## MgHg₂STe₂ (space group P3m1)
MACE-MPA-0 (machine-learned potential) results
remark: without LO-TO splitting
ω_max(Γ): 305 1/cm

## Ta₂ZrN₃ (space group P-62m)
PET-OMAD-S (machine-learned potential) results
remark: without LO-TO splitting
ω_max(Γ): 731 1/cm

## Mg3ZnO4 (space group R-3m)
DFT-PBE results
remark: without LO-TO splitting
ω_max(Γ): 630 1/cm

## W₂Ga₂BC (space group Amm2)
PET-MAD-S 1.6 (machine-learned potential) results
remark: without LO-TO splitting
ω_max(Γ): 655 1/cm

## WNb (space group Pm-3m)
DFT-r2SCAN results
remark: without LO-TO splitting
ω_max(Γ): 234 1/cm

## InGaNAs (space group I2₁2₁2₁)
DFT-r2SCAN results
remark: without LO-TO splitting
ω_max(Γ): 514 1/cm

## YGa₂N₃ (space group Cmcm)
DFT-r2SCAN results
remark: without LO-TO splitting
ω_max(Γ): 756 1/cm

## Ga₂Al₂P₃As (space group Amm2), uniaxial strain ε = +1.2% along [010]
DFT-PBE results
remark: without LO-TO splitting
ω_max(Γ): 416 1/cm

## CaFe₂Se₄ (space group Fd-3m)
MACE-MPA-0 (machine-learned potential) results
remark: not the ground state; without LO-TO splitting
ω_max(Γ): 233 1/cm

## NbTiRu2O8 (space group P2/m)
PET-MAD-S 1.6 (machine-learned potential) results
remark: without LO-TO splitting
ω_max(Γ): 713 1/cm

## platinum(II) sulfide (space group P4₂/mmc), +1.8% [110]/[001] shear strain
DFT-PBEsol results
remark: without LO-TO splitting
ω_max(Γ): 475 1/cm

## B₃N₂P (space group Cm)
GFN1-xTB (tight binding) results
remark: without LO-TO splitting
ω_max(Γ): 1027 1/cm

## B11 TiAg, uniaxial strain ε = -0.75% along [100]
EAM (force field) results
remark: without LO-TO splitting
ω_max(Γ): 258 1/cm

## InAlO₃ (space group R32)
DFT-PBE results
remark: without LO-TO splitting
ω_max(Γ): 651 1/cm

## PtCu₂Al (space group R-3m)
EAM (force field) results
remark: doubtful: it relaxed to a cell whose proportions differ from the given one's by over 8%; without LO-TO splitting
ω_max(Γ): 277 1/cm

## InGa₂Al₃N₆ (space group P3m1), biaxially strained by -2.4% in the (10-10) plane
DFT-r2SCAN results
remark: without LO-TO splitting
ω_max(Γ): 872 1/cm

## galena (lead(II) sulfide), biaxially strained by -0.5% in the (001) plane
DFT (LDA) results
remark: without LO-TO splitting
ω_max(Γ): 70 1/cm
measured: unstrained PbS (Fm-3m): highest zone-centre phonon = 65 cm⁻¹ (at 300 K)

## CuAu-I-type Ga₂AsSb, biaxially strained by +2.4% in the (001) plane
DFT (LDA) results
remark: without LO-TO splitting
ω_max(Γ): 239 1/cm

## argutite (germania), uniaxially strained by +1.6% along [100], zero transverse strain
DFT-PBEsol results
remark: without LO-TO splitting
ω_max(Γ): 806 1/cm
measured: unstrained GeO2 (rutile-type, P42/mnm): highest zone-centre phonon = 873 cm⁻¹ (300 K, micro-Raman spectroscopy)

## ScGaMgO₄ (space group R3m)
MACE-MPA-0 (machine-learned potential) results
remark: without LO-TO splitting
ω_max(Γ): 618 1/cm

## InBCO, sheet
AM05 results
remark: without LO-TO splitting
ω_max(Γ): 842 1/cm

## L10 NiFe (space group P4/mmm), biaxially strained by -1% in the (001) plane
DFT-PBE results
remark: without LO-TO splitting
ω_max(Γ): 291 1/cm

## sodium indium tungstate (space group P2)
PET-OMAD-S+D3(BJ) (machine-learned potential) results
remark: without LO-TO splitting
ω_max(Γ): 904 1/cm

## MgCo4O5 (space group R3m)
rigid-ion Morse (force field) results
remark: without LO-TO splitting
ω_max(Γ): 666 1/cm